{"compound": "BiSb3Se4Te2", "space_group": "Pm", "system": "+0.8% biaxial strain in the (001) plane", "method": "PBE+D3", "computed E_g (direct) [eV]": 0.313}
{"compound": "cotunnite-type CaF2", "method": "MS2", "computed E_g (direct) [eV]": 7.699, "experimental value": "CaF2 (fluorite, Fm-3m): smallest direct gap 11.7 eV (single crystal, Γ15-Γ1 interband transition, above exciton peak, reflection spectra)"}
{"compound": "NaBiS2", "space_group": "R-3m", "method": "LDA (VWN)", "computed E_g (direct) [eV]": 1.469, "experimental value": "NaBiS2 (alloy, Fm-3m): band gap 1.4 eV (nanostructure, optical absorption)"}
{"compound": "NbMo2ReS8", "system": "2D sheet", "method": "HSE", "computed E_g (direct) [eV]": 1.711}
{"compound": "PbGeI4", "space_group": "C2/m", "method": "GW (G₀W₀@PBE)", "computed E_g (direct) [eV]": 1.982}
{"compound": "MgO", "space_group": "P4/nmm", "method": "HSE", "computed E_g (direct) [eV]": 3.209, "experimental value": "MgO (rock-salt, Fm-3m): band gap 7.8 eV (approximate)"}
{"compound": "ScBiSe2Te", "system": "2D sheet", "method": "LDA", "computed E_g (direct) [eV]": 1.607}
{"compound": "pyrochlore Cd2Ta2O7", "method": "r²SCAN0", "computed E_g (direct) [eV]": 5.128}
{"compound": "Sr2TiSnO6", "space_group": "Fm-3m", "method": "GGA-PBE", "computed E_g (direct) [eV]": 3.064}
{"compound": "GeS", "space_group": "R3m", "system": "-0.75% biaxial strain in the (0001) plane", "method": "GGA-PBEsol", "computed E_g (direct) [eV]": 0.263, "experimental value": "unstrained GeS (Pnma): smallest direct gap 1.7 eV (single crystal, 20 K, photoreflectance)"}
{"compound": "TaNbO5", "space_group": "Pm", "system": "+1.5% biaxial strain in the (001) plane", "method": "TPSS", "computed E_g (direct) [eV]": 2.218}
{"compound": "YSc4GaN6", "space_group": "Cm", "method": "r²SCAN", "computed E_g (direct) [eV]": 0.851}
{"compound": "ordered Sn0.2Si0.8C", "space_group": "P3m1", "system": "+1.6% biaxial strain in the (0001) plane", "method": "PBE0@PBE", "computed E_g (direct) [eV]": 3.926}
{"compound": "MgZn2O3", "space_group": "P3m1", "system": "P3m1 order with 17% unlike pairs", "method": "SCAN", "computed E_g (direct) [eV]": 1.547, "experimental value": "MgZn2O3 (alloy, P63mc): band gap 3.99 eV (film, optical transmission)"}
{"compound": "SrSnBr4", "space_group": "P4/nmm", "system": "at 2 GPa", "method": "PBE0@PBE", "computed E_g (direct) [eV]": 4.304}
{"compound": "Pb2SnTiO6", "space_group": "R3m", "system": "+1% biaxial strain in the (0001) plane", "method": "HSE", "computed E_g (direct) [eV]": 3.979}